| Crystal | Space group | experiment | Functional | Remark | Result |
|---|---|---|---|---|---|
| CuAcSeO₆ | P312, no. 149 | - | r2SCAN+rVV10 | doubtful | directional harmonic mean hole mass ⟨1/m_h*⟩⁻¹ 5.384 m_0 |
| HgAg₂I₄ | P4̄2m, no. 111 | - | DFT-r2SCAN | - | directional harmonic mean hole mass ⟨1/m_h*⟩⁻¹ 0.520 m_0 |
| BiAu₂LiCl₆ | R3̄, no. 148 | - | r2SCAN+D4 | - | directional harmonic mean hole mass ⟨1/m_h*⟩⁻¹ 1.751 m_0 |
| Zr₃HfN₄Se₂ | Cm, no. 8 | - | DFT-PBEsol | - | directional harmonic mean hole mass ⟨1/m_h*⟩⁻¹ 0.396 m_0; Voigt–Reuss–Hill shear modulus 83.61 GPa; E_VRH 214.1 GPa; highest phonon frequency at q = 0 for the cell used in the calculation 666.6 cm-1; Hf₂N₂Se–Zr₂N₂Se mixing energy (P3̄m1 endmembers as reference) 0.192 meV per atom; VRH Poisson's ratio 0.280 |
| RbKNb2O6 | I4mm | - | r2SCAN+rVV10 | doubtful | directional harmonic mean hole mass ⟨1/m_h*⟩⁻¹ 1.480 m_0 |
| CaSrAsBr | R3m, no. 160 | - | mBEEF | - | directional harmonic mean hole mass ⟨1/m_h*⟩⁻¹ 0.796 m_0 |
| Ba2ZrMnO6 | Fm-3m | - | DFT-r2SCAN | not the ground state; doubtful | directional harmonic mean hole mass ⟨1/m_h*⟩⁻¹ 1.229 m_0 |
| SnCaK₄Se₂Te₂ | Pm, no. 6 | - | DFT-r2SCAN | - | directional harmonic mean hole mass ⟨1/m_h*⟩⁻¹ 1.592 m_0 |
| SnSi₅C₆ | P3m1, no. 156 | - | GLLB-SC | - | directional harmonic mean hole mass ⟨1/m_h*⟩⁻¹ 0.631 m_0 |
| NaLuTe2 | R-3m | - | DFT-PBEsol | - | directional harmonic mean hole mass ⟨1/m_h*⟩⁻¹ 0.280 m_0; Voigt–Reuss–Hill shear modulus 20.72 GPa; E_VRH 51.52 GPa; stiffness matrix element C11 71.16 GPa; stiffness matrix element C12 18.61 GPa |
| GaInB₂N₄ | R3m, no. 160 | - | DFT (LDA) | - | directional harmonic mean hole mass ⟨1/m_h*⟩⁻¹ 0.556 m_0 |
| Na₂Cs₄PAs | P6̄m2, no. 187 | - | DFT (LDA) | - | directional harmonic mean hole mass ⟨1/m_h*⟩⁻¹ 2.198 m_0 |
| Ga₂CdS₄ | P4̄2m, no. 111 | Ga2CdS4 (I-4): hole mass 0.59 m_e (single crystal, 10 K, analysis of measured exciton spectra) | DFT-r2SCAN | doubtful | directional harmonic mean hole mass ⟨1/m_h*⟩⁻¹ 0.935 m_0 |
| InSiS₃ | C2/m, no. 12 | - | rVV10 | - | directional harmonic mean hole mass ⟨1/m_h*⟩⁻¹ 1.156 m_0; Voigt–Reuss–Hill shear modulus 16.23 GPa; E_VRH 41.16 GPa; VRH Poisson's ratio 0.268 |
| SnRbH | P2₁/m, no. 11 | - | HLE17 | - | directional harmonic mean hole mass ⟨1/m_h*⟩⁻¹ 1.062 m_0 |
| InMnAgSe₃ | P1, no. 1 | - | DFT-r2SCAN | doubtful | directional harmonic mean hole mass ⟨1/m_h*⟩⁻¹ 1.000 m_0 |
| Cd₃BeSe₂Te₂ | C2, no. 5 | - | TM | - | directional harmonic mean hole mass ⟨1/m_h*⟩⁻¹ 0.261 m_0; Be₂SeTe–Cd₂SeTe mixing energy (I4̄2d endmembers as reference) 13.93 meV per atom |
| Ba2ScAsO6 | Fm-3m | - | DFT-PBEsol | doubtful | directional harmonic mean hole mass ⟨1/m_h*⟩⁻¹ 1.204 m_0 |
| NbLiTe₂ | P6₃/mmc, no. 194 | - | DFT-r2SCAN | - | directional harmonic mean hole mass ⟨1/m_h*⟩⁻¹ 0.781 m_0 |
| ZrSn2SSe5 | P3m1 | - | DFT-PBEsol | - | directional harmonic mean hole mass ⟨1/m_h*⟩⁻¹ 0.748 m_0 |
| Ga₄InAlPAs₅ | Pmm2, no. 25 | - | DFT-r2SCAN | - | directional harmonic mean hole mass ⟨1/m_h*⟩⁻¹ 0.156 m_0; highest phonon frequency at q = 0 for the cell used in the calculation 361.8 cm-1; In₂Ga₄PAs₅–Al₂Ga₄PAs₅ mixing energy (Pmm2 endmembers as reference) 5.789 meV per atom |
| CdSiF₆ | R3̄, no. 148 | - | DFT-r2SCAN | doubtful | directional harmonic mean hole mass ⟨1/m_h*⟩⁻¹ 2.661 m_0 |
| SnBaF₄ | Amm2, no. 38 | - | SG4 | - | directional harmonic mean hole mass ⟨1/m_h*⟩⁻¹ 2.137 m_0 |
| AlGa₃As₃Sb | R3m, no. 160 | - | DFT-r2SCAN | - | directional harmonic mean hole mass ⟨1/m_h*⟩⁻¹ 0.128 m_0 |
| MgCd₅S₄Se₂ | Pmm2, no. 25 | - | DFT-r2SCAN | - | directional harmonic mean hole mass ⟨1/m_h*⟩⁻¹ 0.389 m_0 |
| PbNa₂GeS₄ | I4̄2m, no. 121 | - | DFT-PBEsol | - | directional harmonic mean hole mass ⟨1/m_h*⟩⁻¹ 0.877 m_0; highest phonon frequency at q = 0 for the cell used in the calculation 373.0 cm-1 |
| NbTaMg₄N₆ | Cm, no. 8 | - | DFT (LDA) | - | directional harmonic mean hole mass ⟨1/m_h*⟩⁻¹ 1.986 m_0 |
| Rb₃HCl₂ | P3̄m1, no. 164 | - | r2SCAN+rVV10 | doubtful | directional harmonic mean hole mass ⟨1/m_h*⟩⁻¹ 7.927 m_0 |
| Al₂InGaO₆ | P3̄m1, no. 164 | - | DFT-PBEsol | - | directional harmonic mean hole mass ⟨1/m_h*⟩⁻¹ 1.454 m_0; Voigt–Reuss–Hill shear modulus 94.31 GPa; E_VRH 245.1 GPa; stiffness matrix element C11 318.1 GPa; stiffness matrix element C12 174.8 GPa |
| KCsSb₂SSe₃ | P1, no. 1 | - | GAM | doubtful | directional harmonic mean hole mass ⟨1/m_h*⟩⁻¹ 4.544 m_0 |
| PdCaO₃ | P6₃22, no. 182 | - | DFT-HSE06 | doubtful | directional harmonic mean hole mass ⟨1/m_h*⟩⁻¹ 3.279 m_0 |
| GaAuHf | F4̄3m, no. 216 | - | MS2 | - | directional harmonic mean hole mass ⟨1/m_h*⟩⁻¹ 0.725 m_0 |